Simulation summary

Hf₂Co₅NiB₂ [P4/mbm, #127] | r²SCAN | heat of formation: -0.37 eV/atom
NaMoF6 [C2/m] | r²SCAN+U | average volume per atom: 16.6 Å^3/atom; vs expt.: NaMoF6 (Fm-3m): volume = 17.19 Å³/atom (diffraction)